Within DFT (PBEsol), BaGe$_{5}$ (space group Imma, #74) is found to have an E$_{form}$ of -0.3 eV atom⁻¹. Aluminum replacing mercury (Al$_{Hg}$) (next to 4 Te) in Cd$_{2}$Hg$_{2}$SeTe$_{3}$ (space group R3m, #160) (1/8 substitution) was studied in SevenNet-l3i5 (machine-learned potential), where its substitution energy E$_{sub}$ equals -0.7 eV. Within PBE+D3(BJ), a free-standing 2D crystal of ZrSSe (space group P6$_{3}$mc, #186) (2-layer) is found to have a ⟨d$_{NN}$⟩ of 2.614 Å, a thickness between the outermost atoms of 9.473 Å and an average interlayer spacing of 6.215 Å. Within r2SCAN meta-GGA, a neutral Hg vacancy in Cd2HgS3 (space group I-4m2) (under +1% of biaxial strain in the (001) plane, 30-atom cell) (remark: doubtful: the moment doesn't fit the electron count, so bands are partly filled on this k-mesh) is found to have a cell spin magnetic moment of 0.895 μ_B and a highest spin magnetic moment among all atomic sites of 0.072 μ_B. Within PET-MAD-S 1.6 (machine-learned potential), Si$_{8}$GeCSn$_{6}$ (space group Cm, #8) is found to have an E$_{form}$ of 0.3 eV atom⁻¹. 2H-molybdenum disulfide (space group P6$_{3}$/mmc, #194) (ε$_{biaxial}$ = +1.5%, strain plane (0001)) was studied in PBE0, where its calculated widest DOS gap near the Fermi level E$_{F}$ equals 2.020 eV and its calculated highest occupied to lowest unoccupied eigenvalue gap equals 2.020 eV. Within DFT (PBEsol), a neutral magnesium monovacancy (V$_{Mg}$) in Mg$_{4}$GeSiO$_{8}$ (space group I$\bar{4}$, #82) (28-site supercell) is found to have a cell spin magnetic moment of 2 μ_B and a highest spin magnetic moment among all atomic sites of 0.280 μ_B. Measurements on TaSiAs (P4/nmm) find a = 3.499, c = 7.857 Å (diffraction). Within DFT (PBEsol), TaSiAs (space group P4/nmm, #129) is found to have a cell parameter a of 3.480 Å and a c lattice constant of 7.853 Å. A free-standing 2D crystal of TaNbS$_{2}$Se$_{2}$ (space group C2/m, #12) (1 monolayer) was studied in DFT-LDA (remark: doubtful: it includes the strain energy of another functional's geometry), where its E$_{form}$ equals -1.0 eV atom⁻¹. CsCrAs$_{2}$Te$_{7}$ (space group C2, #5) was studied in DFT (PBE) (remark: doubtful: the gap is so narrow that the bands may be inverted), where its harmonic mean of the directional hole effective masses equals 2.027 m_0. The (0 0 1) face of rutile vanadium dioxide (4.3 Å thick film) was studied in RPBE, where its DOS within ~0.2 eV of E$_{F}$ equals 0.343 states/eV per atom, its electron spin polarization in an energy window around E$_{F}$ equals 98.94 % and its highest spin magnetic moment among all atomic sites equals 0.843 μ_B. The (11-20) surface of In2CO (space group R3m) (3.7 Å film) was studied in r2SCAN meta-GGA, where its conduction band minimum below the vacuum level equals 4.5 eV.